Relaxed structures from a DFT study of interstitial Pd in BeO (P63mc)

They can include metastable forms and reference structures, such as a clean host or a free molecule. Learned potentials proposed many of the starting structures, and made any amorphous part.

A periodic cell (Be52O52Pd, charge +1, net moment 1 μB), relaxed in HSE06 with forces of up to 0.28 eV/Å left:
105
Lattice="6.7271 6.991 0 -2.6908 9.3213 0 4.0363 2.3303 8.741" pbc="T T T"
Be -0.035 1.589 0.018
Be 3.998 8.519 0.001
Be 2.688 10.925 0.004
Be 1.534 3.805 0.08
Be 5.194 10.798 0.083
Pd -0.001 6.714 0.321
O 4.048 3.896 1.642
O 5.391 6.228 1.642
O 4.017 8.535 1.649
O 6.715 8.576 1.641
O 0.004 10.886 1.64
O 4.061 13.215 1.643
O 1.375 3.873 1.664
O 2.674 6.205 1.65
O -1.336 8.575 1.65
O 1.332 8.556 1.654
O 2.695 10.891 1.652
O 5.349 10.864 1.671
Be 2.723 3.098 2.203
Be 4.046 5.445 2.171
O 0.003 6.101 2.163
Be 2.672 7.765 2.182
Be 5.373 7.777 2.179
Be -1.341 10.123 2.182
Be 1.343 10.115 2.177
Be 4.004 10.08 2.209
Be 6.727 10.111 2.197
Be 2.701 12.447 2.178
Be 4.052 14.774 2.178
Be 1.39 5.391 2.314
Be -0.005 7.81 2.334
Be 5.335 12.394 2.312
O 2.702 3.105 3.836
O 4.049 5.445 3.815
O 2.682 7.769 3.841
O 5.383 7.78 3.829
O 8.073 7.787 3.823
O 1.338 10.114 3.813
O 4.024 10.086 3.843
O 6.737 10.114 3.82
O 2.685 12.451 3.815
O 4.05 14.768 3.826
O 1.403 5.403 3.933
O -0.006 7.822 3.919
O 5.32 12.409 3.927
Be 4.037 3.889 4.344
Be 5.395 6.212 4.321
Be 6.742 8.567 4.334
Be 2.671 10.901 4.332
Be 1.362 3.869 4.4
Be 2.711 6.21 4.364
Be 4.03 8.542 4.352
Be 1.342 8.584 4.367
Be 0.002 10.883 4.364
Be 5.383 10.871 4.371
Be 4.016 13.216 4.392
Be 6.726 13.202 4.364
Be 5.368 15.567 4.392
O 2.65 10.922 5.944
O 4.024 3.901 6.004
O 2.7 6.215 5.998
O 5.388 6.204 5.97
O 4.037 8.535 6.05
O 1.328 8.59 5.999
O 6.759 8.568 5.979
O 9.417 8.564 6.015
O 5.425 10.892 5.972
O 8.076 10.871 6.037
O 4.028 13.222 6.032
O 6.739 13.231 6.024
O 5.372 15.561 6.033
Be 4.04 5.424 6.439
Be 2.607 7.779 6.426
Be 5.472 7.769 6.41
Be 4.03 10.205 6.44
Be 1.348 10.14 6.53
Be 6.726 10.11 6.537
Be 8.058 12.424 6.537
Be 2.681 12.46 6.539
Be 5.394 12.453 6.535
Be 4.052 14.762 6.545
Be 6.72 14.782 6.546
Be 2.686 3.117 6.554
Be 8.091 7.788 6.553
O 4.019 10.616 7.932
Be 4.038 7.195 7.998
O 2.55 7.608 8.089
O 5.529 7.598 8.076
O 6.795 5.419 8.2
O 4.029 5.601 8.196
O 8.097 7.797 8.207
O 6.694 10.09 8.191
O 9.413 10.136 8.209
O 8.019 12.382 8.205
O 5.431 12.526 8.196
O 2.629 12.573 8.198
O 6.748 14.802 8.203
O 8.096 17.131 8.187
Be 6.744 8.548 8.738
Be 9.432 8.57 8.738
Be 2.662 11.026 8.685
Be 5.399 11 8.68
Be 4.059 13.22 8.733
Be 5.424 15.56 8.738
Be 8.07 15.574 8.735

A periodic cell (Be52O52Pd), relaxed in HSE06 with forces of up to 0.16 eV/Å left:
105
Lattice="6.7271 6.991 0 -2.6908 9.3213 0 4.0363 2.3303 8.741" pbc="T T T"
Be -0.001 6.22 0.003
Be 2.745 6.306 0.011
Be -0.033 10.876 0.003
Be 1.42 13.217 0.016
Be 4.042 13.223 0.003
Be -0.086 1.391 0.148
Be 1.664 4.075 0.084
Be 5.169 10.913 0.164
O -0.471 2.859 0.28
O 1.382 3.919 1.635
O -0.02 6.216 1.647
O -1.332 8.508 1.647
O 1.331 8.55 1.635
O 4.037 8.575 1.648
O -0.031 10.86 1.647
O 2.626 10.876 1.64
O 4.003 13.243 1.645
O 4.028 3.891 1.681
O 2.698 6.238 1.679
O 5.339 6.191 1.671
O 6.739 8.341 1.794
O 5.191 11.008 1.809
Be 6.637 10.063 1.876
Be 2.659 3.078 2.168
Be 1.308 5.447 2.166
Be 4.017 5.432 2.174
Be 5.349 7.747 2.217
Be 0.001 7.758 2.177
Be 2.686 7.812 2.154
Be -1.335 10.034 2.236
Be 1.311 10.1 2.179
Be 3.965 10.122 2.239
Be 2.693 12.419 2.159
Be 5.33 12.492 2.241
Be 4.03 14.767 2.166
O 2.635 3.064 3.785
O 1.278 5.433 3.784
O 0.001 7.769 3.834
O 2.662 7.813 3.794
O 5.343 7.79 3.834
O 1.323 10.105 3.839
O 6.692 10.102 3.811
O 2.701 12.396 3.797
O 4.049 14.757 3.804
O 4.002 5.424 3.932
O 8.072 7.739 3.872
O 3.993 10.088 3.873
O 5.351 12.465 3.876
Be 4.011 3.695 4.24
Be 2.514 6.307 4.239
Be 1.281 3.866 4.321
Be 5.477 6.28 4.296
Be 6.72 8.582 4.335
Be 5.371 10.874 4.343
Be 1.323 8.568 4.373
Be 4.014 8.553 4.382
Be -0.03 10.847 4.378
Be 2.676 10.857 4.389
Be 4.015 13.214 4.375
Be 6.682 13.216 4.377
Be 5.393 15.527 4.381
Be 3.817 5.31 5.548
O 3.965 3.758 5.844
O 2.541 6.236 5.842
O 5.558 6.322 5.866
O 1.35 8.549 6.022
O 4.028 8.54 6.027
O 9.401 8.521 6.017
O 6.743 8.587 6.011
O 2.674 10.882 6.03
O 5.36 10.882 6.017
O 8.053 10.886 5.994
O 3.993 13.222 6.019
O 6.678 13.215 6.016
O 5.412 15.532 6.023
Be 2.644 3.075 6.535
Be 5.414 7.827 6.535
Be 6.717 10.124 6.543
Be 5.34 12.429 6.546
Be 8.009 12.431 6.533
Be 4.076 14.768 6.549
Be 2.692 7.747 6.561
Be 8.065 7.769 6.55
Be 1.337 10.097 6.563
Be 4.021 10.106 6.554
Be 2.646 12.451 6.56
Be 6.737 14.763 6.561
Pd 4.395 5.726 7.415
O 6.859 5.453 8.236
O 2.673 7.774 8.222
O 8.075 7.767 8.215
O 5.471 7.899 8.233
O 9.374 10.03 8.181
O 4.027 10.1 8.199
O 6.739 10.15 8.204
O 2.653 12.421 8.216
O 5.331 12.432 8.193
O 7.974 12.459 8.175
O 6.752 14.769 8.213
O 8.065 17.092 8.212
Be 9.4 8.523 8.738
Be 2.692 10.866 8.74
Be 5.367 10.887 8.725
Be 8.09 10.92 8.732
Be 6.662 13.207 8.727

A periodic cell (Be52O52Pd, charge -1, net moment 1 μB), relaxed in HSE06 with forces of up to 0.21 eV/Å left:
105
Lattice="6.7271 6.991 0 -2.6908 9.3213 0 4.0363 2.3303 8.741" pbc="T T T"
Be 2.673 6.246 0.032
Be 0.009 10.814 0.045
Be 5.359 10.862 0.008
Be 1.364 13.171 0.028
Be -0.06 6.246 0.064
O 1.342 3.887 1.646
O 2.656 6.243 1.624
O 5.373 6.21 1.586
O 1.325 8.534 1.633
O 6.754 8.548 1.581
O -1.333 8.556 1.568
O 3.979 8.556 1.561
O 2.669 10.854 1.628
O 5.362 10.857 1.65
O 4.005 13.139 1.561
O 1.349 13.168 1.62
O -0.055 6.221 1.681
O 0.004 10.843 1.654
Be 3.978 5.407 2.147
Be 5.356 7.815 2.095
Be -1.353 10.084 2.127
Be 4.06 14.705 2.087
Be 2.682 3.092 2.187
Be 1.32 5.441 2.194
Be -0.022 7.769 2.192
Be 2.678 7.772 2.167
Be 1.339 10.078 2.185
Be 4.015 10.081 2.187
Be 6.724 10.093 2.169
Be 2.677 12.409 2.163
Be 5.34 12.411 2.208
O 3.611 5.202 3.645
O 5.327 8.225 3.577
O 4.427 14.462 3.557
O 2.649 3.023 3.833
O 1.251 5.448 3.837
O 0.054 7.78 3.842
O 2.676 7.777 3.81
O 8.091 7.756 3.763
O 1.335 10.087 3.831
O 3.961 10.149 3.836
O 6.768 10.121 3.827
O 5.377 12.326 3.849
O 2.661 12.413 3.807
Be 6.695 8.537 4.199
Be 5.35 15.495 4.212
Be 1.346 3.89 4.341
Be 4 3.872 4.338
Be 2.648 6.203 4.338
Pd 5.322 6.151 4.29
Be 4.023 8.555 4.331
Be -0.018 10.843 4.336
Be 5.37 10.825 4.344
Be 4.024 13.185 4.332
Be 6.674 13.191 4.345
Be 1.355 8.54 4.353
Be 2.66 10.891 4.352
Be 6.583 6.906 5.643
O 4.025 3.887 6.021
O 2.674 6.215 6.018
O 1.323 8.538 6.015
O 9.414 8.537 6.018
O 4.001 8.561 6.044
O 5.377 10.832 6.016
O 2.667 10.877 6.014
O 8.061 10.865 6.011
O 4.039 13.162 6.044
O 6.696 13.201 6.013
O 6.719 8.471 6.063
O 5.318 15.558 6.072
Be 2.69 3.12 6.538
Be 4.049 5.458 6.543
Be 2.666 7.756 6.547
Be 1.345 10.09 6.541
Be 4.007 10.107 6.547
Be 6.722 10.099 6.54
Be 2.668 12.42 6.539
Be 5.381 12.384 6.546
Be 8.062 12.429 6.535
Be 6.723 14.736 6.541
O 5.484 6.281 6.615
Be 8.161 7.814 6.651
Be 5.229 7.861 6.768
Be 4.037 14.581 6.759
O 3.982 5.42 8.238
O 2.682 7.759 8.194
O 8.059 7.757 8.229
O 4.014 10.104 8.193
O 6.715 10.095 8.17
O 9.401 10.089 8.176
O 2.684 12.428 8.179
O 5.381 12.392 8.197
O 8.053 12.429 8.177
O 6.717 14.736 8.169
O 8.06 17.076 8.176
O 6.783 5.351 8.331
O 5.333 7.864 8.341
Be 4.025 3.884 8.714
Be 5.364 6.209 8.714
Be 9.417 8.546 8.734
Be 2.678 10.881 8.704
Be 5.369 10.856 8.735
Be 8.05 10.881 8.699
Be 6.715 13.184 8.731
Be 8.057 15.505 8.703

A periodic cell (Be52O52Pd, charge -2), relaxed in HSE06 with forces of up to 0.40 eV/Å left:
105
Lattice="6.7271 6.991 0 -2.6908 9.3213 0 4.0363 2.3303 8.741" pbc="T T T"
Be 1.342 3.884 0.029
Be 2.735 6.163 0.037
Be 4.011 8.538 0.049
Be -1.301 8.565 0.048
Be 5.415 10.847 0.041
Be -0.029 1.549 0.053
Be -0.013 6.145 0.052
Be 5.403 6.212 0.054
Be -0.155 10.982 0.129
Be 2.882 11.022 0.111
Be 1.348 13.205 0.078
Be 4.104 13.273 0.098
Be 1.336 8.239 0.215
Be 1.352 10.033 1.476
O 1.344 3.857 1.671
O 4.03 3.881 1.713
O 0.003 6.17 1.711
O 2.748 6.189 1.668
O 5.403 6.209 1.702
O 4.034 8.528 1.709
O 6.717 8.539 1.703
O -1.315 8.551 1.704
O -0.053 10.908 1.734
O 2.776 10.894 1.714
O 5.394 10.852 1.703
O 4.073 13.226 1.739
O 1.362 8.389 1.8
Be 1.409 5.398 2.146
Be 4.068 5.419 2.241
Be 5.387 7.761 2.24
Be 6.741 10.09 2.229
Be 2.678 12.411 2.219
Be 5.38 12.402 2.234
Be 4.065 14.779 2.238
Be 2.693 3.098 2.265
Be -0.003 7.74 2.279
Be 2.718 7.723 2.285
Be -1.335 10.106 2.252
Be 4.038 10.074 2.254
O 1.506 5.382 3.704
O 2.627 12.379 3.813
O 2.693 3.092 3.893
O 4.091 5.418 3.881
O -0.001 7.734 3.893
O 2.717 7.73 3.915
O 5.391 7.767 3.886
O 8.071 7.798 3.857
O 4.033 10.06 3.884
O 6.739 10.103 3.87
O 5.345 12.402 3.875
O 4.05 14.781 3.858
O 1.338 10.05 4.033
Be 6.897 13.131 4.218
Be 3.911 13.208 4.303
Be 1.361 3.887 4.439
Be 4.028 3.856 4.419
Be 2.744 6.179 4.405
Be 5.414 6.209 4.45
Be 1.334 8.537 4.445
Be 4.037 8.52 4.442
Be 6.737 8.55 4.421
Be 0.042 10.847 4.423
Be 2.645 10.822 4.408
Be 5.372 10.819 4.397
Be 5.397 15.581 4.422
O 7.041 12.671 5.619
Be 5.496 12.637 5.834
O 3.777 13.137 5.834
O 5.348 10.821 6.021
O 5.365 15.846 5.974
O 4.004 3.866 6.066
O 2.755 6.171 6.053
O 5.395 6.219 6.063
O 1.326 8.486 6.121
O 4.019 8.511 6.077
O 6.685 8.591 6.062
O 9.461 8.559 6.108
O 8.145 10.724 6.099
O 2.692 10.83 6.092
Be 8.168 12.307 6.536
Be 2.728 3.066 6.634
Be 4.095 5.42 6.586
Be 2.674 7.714 6.608
Be 5.388 7.74 6.594
Be 8.061 7.902 6.598
Be 1.362 10.073 6.598
Be 4.032 10.07 6.607
Be 6.714 10.108 6.598
Be 2.649 12.392 6.567
Be 4.262 14.629 6.599
O 5.625 13.87 6.697
Be 6.609 14.988 6.724
Pd 5.41 12.302 7.966
O 8.145 12.423 8.228
O 4.05 5.425 8.251
O 6.693 5.501 8.286
O 2.699 7.728 8.27
O 5.386 7.756 8.26
O 8.101 7.768 8.261
O 3.999 9.976 8.271
O 6.76 10 8.26
O 9.411 10.092 8.289
O 2.625 12.441 8.251
O 8.112 17.12 8.274
O 6.822 14.914 8.39

A periodic cell (Be52O52Pd, charge -3, net moment 1 μB), relaxed in HSE06:
105
Lattice="6.7271 6.991 0 -2.6908 9.3213 0 4.0363 2.3303 8.741" pbc="T T T"
Be -0.07 1.544 0.05
Be 1.351 3.896 0.037
Be -0.003 6.173 0.044
Be 5.392 6.186 0.044
Be -1.307 8.567 0.038
Be 1.366 13.132 0.021
Be 4.079 13.228 0.04
Be 2.754 6.107 0.057
Be 3.995 8.531 0.059
Be 2.917 10.928 0.081
Be 5.468 10.868 0.063
Be 1.397 8.243 0.208
Be -0.23 10.996 0.171
Be 1.326 10.032 1.476
O 1.347 3.867 1.683
O 4.048 3.854 1.689
O 0.008 6.182 1.705
O 2.748 6.156 1.699
O 5.398 6.196 1.7
O -1.324 8.55 1.691
O 4.034 8.515 1.719
O 6.694 8.534 1.702
O 2.784 10.878 1.7
O 5.41 10.867 1.72
O 4.07 13.208 1.705
O 1.376 8.371 1.804
O -0.099 10.922 1.78
Be 1.395 5.396 2.177
Be 4.075 5.389 2.244
Be 5.378 7.749 2.245
Be 4.035 10.068 2.241
Be 6.747 10.084 2.227
Be 2.69 12.388 2.208
Be 5.391 12.42 2.246
Be 4.063 14.76 2.227
Be 2.703 3.101 2.268
Be 2.721 7.708 2.296
Be -0.001 7.757 2.259
Be -1.36 10.103 2.263
O 1.458 5.368 3.75
O 2.648 12.362 3.791
O 4.058 14.783 3.838
O 2.707 3.098 3.892
O 4.089 5.407 3.888
O 2.723 7.722 3.921
O -0.001 7.78 3.857
O 5.392 7.767 3.886
O 8.055 7.8 3.865
O 4.026 10.061 3.858
O 6.747 10.091 3.85
O 5.404 12.429 3.895
O 1.336 10.068 4.017
Be 6.891 13.221 4.247
Be 5.365 10.835 4.333
Be 1.377 3.86 4.404
Be 2.743 6.177 4.441
Be 4.044 8.528 4.437
Be 1.347 8.561 4.448
Be 6.735 8.554 4.441
Be 0.035 10.847 4.419
Be 2.643 10.838 4.395
Be 3.927 13.217 4.387
Be 5.391 15.579 4.42
Be 4.058 3.855 4.455
Be 5.421 6.203 4.459
O 7.274 13.155 5.717
O 3.43 13.323 5.802
O 5.363 10.832 5.909
O 5.42 15.777 5.963
O 3.864 3.875 6.096
O 2.846 6.208 6.081
O 5.393 6.293 6.066
O 1.378 8.528 6.096
O 4.045 8.563 6.069
O 6.712 8.605 6.078
O 9.427 8.572 6.1
O 8.078 10.824 6.051
O 2.678 10.863 6.085
Be 5.961 12.41 6.09
Be 4.124 5.431 6.598
Be 2.707 7.754 6.596
Be 5.403 7.783 6.601
Be 8.073 7.833 6.593
Be 1.341 10.067 6.585
Be 4.034 10.122 6.58
Be 9.362 10.07 6.628
Be 2.538 12.419 6.58
Be 8.232 12.373 6.599
O 5.393 13.715 6.566
Be 4.123 14.558 6.561
Be 6.606 14.682 6.567
Be 6.695 10.177 6.651
Pd 5.343 12.318 8.046
O 4.014 10 8.248
O 4.08 5.427 8.271
O 6.671 5.501 8.286
O 2.721 7.741 8.267
O 8.114 7.712 8.26
O 5.385 7.763 8.272
O 6.792 9.921 8.299
O 9.373 10.072 8.285
O 2.559 12.435 8.257
O 8.254 12.415 8.274
O 6.825 14.799 8.286
O 8.099 17.097 8.265

A periodic cell (Be52O52Pd, charge -4), relaxed in HSE06 with forces of up to 0.11 eV/Å left:
105
Lattice="6.7271 6.991 0 -2.6908 9.3213 0 4.0363 2.3303 8.741" pbc="T T T"
Be -0.059 1.544 0.043
Be 1.358 3.879 0.038
Be 0.013 6.173 0.035
Be 5.392 6.181 0.037
Be -1.3 8.565 0.028
Be 1.376 13.118 0.008
Be 4.092 13.228 0.035
Be 2.759 6.077 0.052
Be 4.002 8.514 0.086
Be -0.171 10.947 0.146
Be 2.953 10.947 0.118
Be 5.495 10.878 0.056
Be 1.419 8.239 0.198
Be 1.315 10.043 1.449
O 1.35 3.861 1.685
O 2.75 6.142 1.706
O 0.017 6.184 1.702
O 5.401 6.19 1.699
O -1.324 8.549 1.684
O 4.038 8.506 1.73
O 6.694 8.53 1.697
O 2.782 10.88 1.713
O 5.421 10.872 1.731
O 1.36 13.169 1.687
O 4.077 13.208 1.709
O 1.377 8.382 1.789
O -0.098 10.918 1.774
Be 1.401 5.388 2.185
Be 0.006 7.762 2.244
Be 4.037 10.063 2.237
Be 6.75 10.078 2.233
Be 2.69 12.39 2.212
Be 5.403 12.422 2.248
Be 4.067 14.759 2.228
Be 2.702 3.094 2.265
Be 4.075 5.382 2.25
Be 2.717 7.703 2.293
Be 5.382 7.743 2.252
Be -1.359 10.107 2.258
O 1.454 5.363 3.753
O 0.006 7.788 3.83
O 4.012 10.05 3.839
O 6.742 10.085 3.845
O 2.647 12.364 3.79
O 4.066 14.779 3.84
O 2.704 3.098 3.889
O 4.096 5.401 3.883
O 2.715 7.728 3.905
O 5.386 7.754 3.884
O 8.054 7.804 3.852
O 5.41 12.433 3.894
O 1.329 10.073 4.014
Be 6.919 13.242 4.242
Be 5.354 10.815 4.315
Be 1.369 3.861 4.422
Be 4.04 8.518 4.439
Be 1.354 8.566 4.45
Be 2.638 10.835 4.392
Be 0.029 10.851 4.425
Be 3.929 13.21 4.384
Be 5.409 15.589 4.413
Be 4.05 3.86 4.457
Be 2.739 6.185 4.489
Be 5.425 6.196 4.467
Be 6.732 8.551 4.472
O 7.293 13.234 5.703
O 3.441 13.277 5.8
O 5.282 10.813 5.855
O 5.512 15.801 5.933
O 2.917 6.279 6.048
O 8.068 10.81 6.036
Be 5.919 12.447 6.02
O 3.866 3.881 6.095
O 5.438 6.255 6.076
O 1.402 8.549 6.092
O 6.713 8.544 6.06
O 4.058 8.564 6.065
O 9.435 8.595 6.099
O 2.661 10.857 6.079
Be 6.618 14.683 6.524
Be 4.091 5.448 6.585
Be 2.721 7.737 6.578
Be 5.432 7.777 6.583
Be 8.066 7.847 6.57
Be 1.334 10.071 6.579
Be 4.025 10.109 6.557
Be 9.344 10.096 6.622
Be 2.524 12.405 6.577
O 5.375 13.747 6.568
Be 4.073 14.526 6.574
Be 6.619 10.515 6.785
Be 7.742 12.228 6.798
Pd 5.465 12.307 8.011
O 4.026 10.006 8.245
O 4.089 5.423 8.271
O 6.675 5.481 8.294
O 5.389 7.743 8.272
O 8.123 7.693 8.259
O 2.735 7.75 8.272
O 6.806 9.88 8.344
O 9.381 10.07 8.289
O 2.569 12.428 8.253
O 8.283 12.42 8.349
O 6.842 14.796 8.294
O 8.104 17.096 8.267

A periodic cell (Be52O52Pd, charge +4), relaxed in DD-RSH-CAM:
105
Lattice="6.7271 6.991 0 -2.6908 9.3213 0 4.0363 2.3303 8.741" pbc="T T T"
Be 1.339 3.895 0.006
Be -0.009 6.204 0.014
Be 2.669 6.234 0.011
Be 1.356 8.556 0.022
Be 2.686 10.877 0.027
Be 5.355 10.89 0.013
Be 1.345 13.206 0.009
Be 3.994 8.581 0.07
Be 0.037 10.898 0.062
Be 4.023 13.159 0.064
Pd 6.716 6.996 0.684
O 1.337 3.875 1.669
O 4.025 3.899 1.691
O -0.012 6.232 1.651
O 2.698 6.221 1.652
O 1.327 8.551 1.667
O 4.037 8.551 1.704
O -0.016 10.882 1.731
O 2.684 10.881 1.69
O 5.383 10.874 1.655
O 4.026 13.22 1.7
O 5.461 6.267 1.906
O 6.725 8.447 1.908
O -1.421 8.59 1.904
Be 2.676 3.126 2.125
Be 3.987 5.444 2.191
Be 1.335 5.459 2.179
Be 0.033 7.742 2.206
Be 2.676 7.772 2.202
Be 1.358 10.088 2.197
Be 4.04 10.111 2.205
Be 6.713 10.153 2.195
Be 2.69 12.424 2.19
Be 5.394 12.427 2.203
Be 5.271 7.834 2.432
Be -1.267 10.139 2.438
Be 4.039 14.65 2.43
O 1.333 5.456 3.823
O 2.677 7.774 3.842
O 6.717 10.103 3.83
O 5.385 12.428 3.849
O 4.036 5.455 3.851
O -0.009 7.766 3.852
O 1.349 10.098 3.897
O 4.032 10.105 3.869
O 2.692 12.426 3.895
O 5.347 7.792 3.973
O 8.092 7.779 3.996
O 4.032 14.724 3.975
O 2.705 3.114 4.06
Be 4.085 3.943 4.256
Be 1.244 3.957 4.344
Be 2.712 10.861 4.275
Be 2.66 6.238 4.362
Be 5.385 6.231 4.432
Be 1.336 8.499 4.362
Be 3.994 8.545 4.421
Be 6.694 8.58 4.433
Be 0.013 10.826 4.36
Be 5.386 10.888 4.371
Be 4.082 13.186 4.417
Be 6.72 13.211 4.388
Be 5.39 15.496 4.439
Be 2.643 3.166 5.848
O 2.658 6.252 6.008
O 1.322 8.532 6.021
O 4.014 8.528 6.044
O 5.416 10.884 6.018
O 8.039 10.914 5.994
O 6.72 13.21 6.048
O 4.037 3.928 6.126
O 5.396 6.238 6.053
O 6.688 8.573 6.05
O 9.404 8.551 6.126
O 2.709 10.863 6.143
O 4.051 13.189 6.053
O 5.363 15.495 6.06
Be 1.341 10.027 6.348
Be 2.739 12.462 6.343
Be 4.018 5.66 6.502
Be 7.875 7.66 6.508
Be 4.214 10.008 6.5
Be 2.661 7.779 6.582
Be 5.364 7.78 6.593
Be 6.742 10.122 6.589
Be 5.409 12.425 6.59
Be 8.054 12.453 6.577
Be 4.027 14.738 6.596
Be 6.711 14.734 6.594
Be 3.943 4.024 7.774
Be 9.257 8.565 7.77
Be 2.815 10.805 7.817
O 4.012 5.504 8.133
O 8.017 7.75 8.133
O 4.096 10.075 8.14
O 8.059 17.134 8.149
O 6.714 5.418 8.249
O 2.66 7.793 8.229
O 5.371 7.77 8.23
O 6.747 10.116 8.233
O 9.437 10.093 8.24
O 2.645 12.418 8.161
O 5.363 12.435 8.246
O 8.067 12.426 8.232
O 6.725 14.772 8.247

A periodic cell (Be52O52Pd, charge +3, net moment 1 μB), relaxed in DD-RSH-CAM with forces of up to 0.37 eV/Å left:
105
Lattice="6.7271 6.991 0 -2.6908 9.3213 0 4.0363 2.3303 8.741" pbc="T T T"
Be 1.353 3.893 0.021
Be -0.001 6.203 0.027
Be 2.673 6.229 0.016
Be 1.356 8.551 0.032
Be 3.993 8.581 0.027
Be 2.688 10.877 0.029
Be 5.36 10.89 0.018
Be 1.343 13.196 0.023
Be 0.041 10.896 0.067
Be 4.028 13.157 0.064
Pd 6.724 6.999 0.667
O 1.345 3.868 1.662
O 4.042 3.892 1.677
O 0.006 6.216 1.658
O 2.713 6.213 1.654
O 1.349 8.541 1.673
O 4.061 8.537 1.676
O -0.004 10.861 1.712
O 2.694 10.875 1.688
O 5.394 10.863 1.656
O 4.04 13.214 1.698
O 5.458 6.242 1.923
O 6.743 8.454 1.92
O -1.333 8.538 1.995
Be 2.688 3.112 2.196
Be 1.35 5.441 2.185
Be 4.021 5.434 2.203
Be 0.035 7.74 2.237
Be 2.694 7.763 2.195
Be 1.359 10.082 2.201
Be 4.051 10.099 2.195
Be 6.732 10.118 2.199
Be 2.694 12.427 2.197
Be 5.405 12.42 2.203
Be 5.303 7.813 2.418
Be -1.251 10.099 2.437
Be 4.082 14.666 2.429
O 1.348 5.441 3.828
O 2.696 7.769 3.84
O 6.727 10.103 3.841
O 5.392 12.423 3.849
O 2.702 3.108 3.892
O 4.035 5.438 3.872
O 0.028 7.743 3.892
O 1.351 10.1 3.904
O 4.039 10.096 3.862
O 2.69 12.421 3.9
O 5.357 7.783 3.971
O 8.104 7.782 4.01
O 4.041 14.718 3.987
Be 1.313 3.915 4.341
Be 4.038 3.911 4.301
Be 2.714 10.859 4.279
Be 2.67 6.226 4.359
Be 5.389 6.215 4.425
Be 1.352 8.5 4.368
Be 4.009 8.537 4.414
Be 6.71 8.576 4.422
Be 0.011 10.885 4.375
Be 5.4 10.883 4.364
Be 4.079 13.182 4.412
Be 6.738 13.194 4.392
Be 5.411 15.494 4.429
O 2.663 6.249 6.013
O 1.335 8.525 6.025
O 4.022 8.523 6.044
O 5.408 10.881 6.016
O 8.033 10.912 5.981
O 4.057 13.189 6.047
O 4.036 3.929 6.118
O 5.401 6.235 6.054
O 9.397 8.543 6.13
O 6.691 8.569 6.05
O 2.714 10.858 6.143
O 6.719 13.204 6.053
O 5.372 15.495 6.061
Be 2.596 3.181 6.36
Be 1.34 10.021 6.362
Be 2.744 12.464 6.361
Be 4.025 5.641 6.492
Be 7.896 7.667 6.496
Be 4.204 10.008 6.498
Be 2.67 7.775 6.584
Be 5.372 7.774 6.594
Be 6.726 10.119 6.574
Be 5.406 12.423 6.588
Be 8.049 12.458 6.565
Be 4.036 14.739 6.593
Be 6.716 14.732 6.59
Be 3.996 4.03 7.82
Be 9.276 8.518 7.814
Be 2.809 10.805 7.83
O 9.348 10.149 8.021
O 4.021 5.509 8.136
O 8.016 7.742 8.14
O 4.092 10.074 8.142
O 2.666 12.433 8.12
O 8.056 17.105 8.121
O 6.718 5.415 8.242
O 2.67 7.79 8.231
O 5.377 7.769 8.232
O 6.733 10.113 8.223
O 5.368 12.428 8.242
O 8.065 12.438 8.222
O 6.728 14.767 8.243

A periodic cell (Be52O52Pd, charge +2), relaxed in DD-RSH-CAM with forces of up to 0.11 eV/Å left:
105
Lattice="6.7271 6.991 0 -2.6908 9.3213 0 4.0363 2.3303 8.741" pbc="T T T"
Be 0.051 6.212 0.024
Be 1.361 8.524 0
Be 4.064 8.472 0.027
Be 5.404 10.841 0.027
Be 2.747 10.763 0.139
Be 4.145 13.192 0.129
Be 1.276 13.22 0.226
O 1.353 3.862 1.631
O 2.708 6.188 1.635
O 5.385 6.185 1.628
O -1.33 8.534 1.642
O 6.728 8.532 1.622
O 0.02 10.874 1.624
O 0.024 6.196 1.66
O 1.353 8.527 1.651
O 4.052 8.508 1.654
O 2.711 10.799 1.742
O 5.386 10.852 1.652
O 4.095 13.202 1.725
O 4.019 3.877 1.756
Be 2.706 7.747 2.148
Be -1.337 10.108 2.132
Be 2.672 3.08 2.219
Be 1.363 5.407 2.151
Be 4.052 5.437 2.201
Be 5.397 7.742 2.164
Be 0.01 7.753 2.15
Be 1.344 10.086 2.183
Be 4.058 10.053 2.221
Be 6.729 10.08 2.169
Be 2.721 12.394 2.215
Be 5.398 12.396 2.192
Be 4.038 14.747 2.171
O 2.681 3.092 3.849
O 1.351 5.418 3.811
O 4.03 5.428 3.837
O 2.696 7.747 3.809
O 5.383 7.755 3.818
O 8.069 7.801 3.752
O 1.339 10.107 3.823
O 6.722 10.1 3.82
O 5.367 12.398 3.829
O 3.993 14.742 3.776
O 0.013 7.748 3.854
O 4.045 10.073 3.859
O 2.69 12.411 3.853
Be 2.715 6.182 4.24
Be 1.376 8.603 4.226
Be 6.681 13.133 4.225
Be 5.308 15.572 4.212
Be 5.362 6.215 4.338
Be 6.714 8.555 4.321
Be -0.014 10.864 4.337
Be 4.021 13.204 4.336
Be 1.341 3.849 4.359
Be 4.031 3.86 4.364
Be 4.057 8.536 4.358
Be 2.701 10.871 4.369
Be 5.379 10.853 4.371
O 5.013 15.734 5.733
Be 1.228 7.048 5.771
O 4.014 3.876 6.02
O 5.256 6.219 6.006
O 2.555 6.266 6.015
O 1.486 8.524 5.954
O 9.41 8.499 5.999
O 4.077 8.566 6.024
O 6.673 8.608 5.996
O 8.079 10.809 6.024
O 2.692 10.875 6.026
O 5.376 10.896 6.027
O 6.795 13.095 5.962
O 4.035 13.225 6.002
Be 6.569 5.456 6.444
Be 7.979 7.868 6.438
Be 5.382 7.78 6.546
Be 2.688 12.423 6.55
Be 2.7 3.055 6.554
Be 4.018 5.396 6.569
Be 1.367 10.111 6.554
Be 4.053 10.121 6.56
Be 6.696 10.097 6.561
Be 5.354 12.409 6.562
Be 2.857 7.866 6.661
Be 8.059 12.217 6.663
Pd 6.203 15.043 6.98
O 4.038 5.416 8.188
O 6.78 5.438 8.181
O 5.405 7.747 8.197
O 8.101 7.678 8.177
O 2.753 7.757 8.235
O 9.434 10.042 8.194
O 4.058 10.087 8.208
O 6.743 10.065 8.21
O 2.711 12.417 8.193
O 5.423 12.423 8.208
O 8.101 12.354 8.236
O 8.098 17.037 8.2
O 6.895 14.643 8.644
Be 4.044 3.852 8.731
Be 5.378 6.203 8.733
Be 6.729 8.522 8.733
Be 9.447 8.5 8.732
Be 2.715 10.864 8.736
Be 4.059 13.187 8.73
